Simulation summary

## trigonal Tl₂CuVCl₆ (P3̄m1, no. 164)
r2SCAN+U+rVV10 shifted to the HSE06 gap results
real part of the refractive index at 589 nm with the electric field perpendicular to c: 1.81
c-axis refractive index at 589 nm: 2.45

## C3H9SBr (P21/m)
HSE06 results
calculated E_g (direct): 5.54 eV
calculated energy gap including spin-orbit interaction: 5.39 eV

## orthorhombic V₂Ru₃Si (Cmmm, no. 65)
HSE06 results
calculated band gap: 0.00 eV

## hexagonal Cs₆PbS₄ (P6₃mc, no. 186)
r2SCAN+rVV10 shifted to the HSE06 gap results
calculated offset of the absorption onset above the band gap: 0.01 eV
lowest photon energy with direct absorption coefficient α_dir ≥ 10 μm⁻¹: 3.47 eV
direct contribution to the absorption coefficient at 589 nm: 0.00 per μm
maximum theoretical PV efficiency for a 0.5-micrometer-thick absorber (direct absorption only): 11.9 %

## trigonal Li₂Pd(IO₃)₆ (P3, no. 143)
r2SCAN results
mean Bader charge on lithium atoms: 0.92 e
mean Bader charge on palladium atoms: 1.59 e
mean Bader charge on iodine atoms: 2.70 e
mean Bader charge on oxygen atoms: -1.09 e

## orthorhombic Sr₃In₄ (Immm, no. 71)
r2SCAN results
colour parameter L*: 80
a*: -1
CIELAB yellow-blue coordinate b*: 7
metric chroma C*_ab: 7

## tetragonal Co₂ZnGa₂ (P4/mbm, no. 127)
r2SCAN results
real part of the relative permittivity at 633 nm: 9.7
dielectric loss factor ε″ at 633 nm wavelength: 23

## orthorhombic Sr₂Pd₃Bi₅ (Cmc2₁, no. 36)
r2SCAN+rVV10 results
worst-axis resistivity scaling figure of merit ρ_0 × λ: 68.7 ×10⁻¹⁶ Ω m²

## tetragonal LaTa₂Al₄ (I4/mmm, no. 139)
r2SCAN results
abs(C_Q) for Ta: 1711 MHz
highest nuclear quadrupole resonance frequency of tantalum: 367 MHz
V_zz(Al): -2.70 ×10²¹ V/m²
quadrupole asymmetry parameter for aluminum: 0.39
abs(C_Q) for Al: 9.59 MHz
highest nuclear quadrupole resonance frequency of aluminum: 2.80 MHz

## orthorhombic WAl₂ (Cmcm, no. 63)
r2SCAN results
shear modulus: 113 GPa
Young modulus: 277 GPa
Poisson's ratio (μ): 0.23
ρ_calc: 8.77 g/cm³
bulk modulus of elasticity: 170 GPa
A^U: 1.1
experiment: WAl2 (P6422): bulk modulus 168 GPa (powder X-ray diffraction in a diamond-anvil cell to 31.5 GPa)

## cubic Ca₂HgPb (Fm3̄m, no. 225)
r2SCAN results
mercury 5d occupation number per atom: 10
occupied Hg 5d band center relative to the valence band maximum: -7.74 eV
lead 6s occupation number per atom: 1.8
occupied Pb 6s band center relative to the valence band maximum: -8.72 eV
lead 6p occupation number per atom: 4.2
occupied Pb 6p band center relative to the valence band maximum: -1.67 eV

## Cu2FeAsO6 (P1)
r2SCAN+U results
arsenic 4p occupation number per atom: 1.1
occupied As 4p band center relative to the valence band maximum: -6.27 eV
oxygen 2p occupation number per atom: 5.1
occupied O 2p band center relative to the valence band maximum: -3.51 eV

## orthorhombic DyFe₄Si₂ (Pnnm, no. 58)
r2SCAN results
elastic stiffness constant C11: 180 GPa
elastic stiffness constant C12: 89.7 GPa
elastic stiffness constant C13: 121 GPa
elastic stiffness constant C22: 241 GPa
elastic stiffness constant C23: 63.6 GPa
elastic stiffness constant C33: 270 GPa

## tetragonal Hf₂CoNi (P4/mmm, no. 123)
r2SCAN results
E_form: -0.38 eV/atom

## triclinic Eu₂SiO₄(CO₃) (P1̄, no. 2)
r2SCAN results
electron effective mass: 34.00 m_0

## triclinic MgCo₅(P₂O₇)₄ (P1̄, no. 2)
r2SCAN+U results
E_form: -2.09 eV/atom